When AuCuAl4 in I422 (+2% uniaxial strain along [001], other dimensions held) is calculated with PW91, the D(E) averaged from about 0.2 eV below to about 0.2 eV above EF is 0.350 states/eV per atom.

When Y4Sb2S3 in P-43m is calculated with r²SCAN, the calculated density is 3.770 g cm⁻³, the average nearest-neighbour interatomic distance is 2.821 Å, the cell parameter a is 6.741 Å and the average S-site bond length (4 nearest neighbors) is 2.864 Å.

When ZrCu2Al in Fm-3m (on the lattice of ZrCu2Cd) is calculated with GGA-PBE, the D(E) averaged from about 0.2 eV below to about 0.2 eV above EF is 0.348 states/eV per atom, the Fermi-surface average of vF is 6.709 10⁵ m/s, the GH is 35.18 GPa, the Young's modulus (Voigt–Reuss–Hill average) is 93.35 GPa, the elastic constant C11 is 120.6 GPa and the elastic constant C12 is 74.32 GPa.

We ran MACE-MPA-0 (machine-learned potential) on Mn2PAs in Pmn21 and found that its formation energy from the elements is -0.48 eV atom⁻¹.

When manganese monosilicide in P63/mmc (starting from the wurtzite structure) is calculated with SevenNet-l3i5 (machine-learned potential), the formation energy from the elements is 0.20 eV atom⁻¹. In the lab, MnSi (P213) shows a formation enthalpy of -14.48 kcal/mol, or -0.314 eV/atom (298 K).

When SrCaPI in Pmm2 is calculated with MACE-MPA-0 (machine-learned potential), the lowest zone-centre optic mode frequency (negative when imaginary) is 50.47 cm-1.

When AlNbO4 in P-4m2 is calculated with GGA-PBE (remark: doubtful), the direction-averaged hole mass mh (harmonic mean) is 1.046 m_e.

When SiGe in P-6m2 (-1.5% biaxial strain in the (10-10) plane) is calculated with GGA-PBE, the V/N is 21.6 Å3/atom.

We ran GGA-PBEsol on HfWTi2O8 in Cmmm (-1% axial strain in the [100] direction) (remark: doubtful) and found that its E_strained − E_unstrained is 1.615 meV/atom and its uniaxial tensile stress (negative in compression) is -4.712 GPa.

We ran PBE0 on lead titanate in Amm2 (+1% biaxial strain parallel to (001)) and found that its calculated band-gap energy is 4.16 eV.

When AlGaO3 in R32 is calculated with GGA-PBEsol (remark: doubtful: it includes the strain energy of another functional's geometry), the formation energy from the elements is -2.48 eV atom⁻¹.

When lonsdaleite silicon is calculated with GGA-PBE, the V/N is 20.4 Å3/atom. Experimentally, Si (Fd-3m) has a volume of 20.02 Å³/atom (diffraction).

We ran GGA-PBE on w-boron nitride in P63mc (-2.4% axial strain in the [1-100] direction) and found that its V/N is 5.9 Å3/atom. Experiment gives unstrained BN (F-43m) a volume of 5.91 Å³/atom (diffraction).

We ran GGA-PBEsol on ω-titanium and found that its calculated density is 4.823 g cm⁻³, its average nearest-neighbour interatomic distance is 2.671 Å, its cell parameter a is 4.515 Å, its length of lattice vector c is 2.800 Å and its closest interatomic contact involving titanium is 2.607 Å. In the lab, it shows a = 4.625, c = 2.813 Å (ω, hexagonal, 298 K). In the lab, Ti (P63/mmc) shows a density of 4.5 g/cm³ (298 K).

We ran GGA-PBEsol on fluorite-type cobalt disilicide (+0.5% biaxial strain parallel to (001)) and found that its calculated density is 5.039 g cm⁻³, its average nearest-neighbour interatomic distance is 2.310 Å, its distance from cobalt to the closest atom in its first coordination shell is 2.310 Å, its d_max from Co to its first coordination shell is 2.310 Å and its relative change in the (001) interplanar spacing is -0.587 %. In experiments on unstrained CoSi2 (Fm-3m), the density is 4.9 g/cm³ (300 K).

We ran r²SCAN on marcasite-type ruthenium diphosphide in Pnnm and found that its electron effective mass is 0.68 m_e.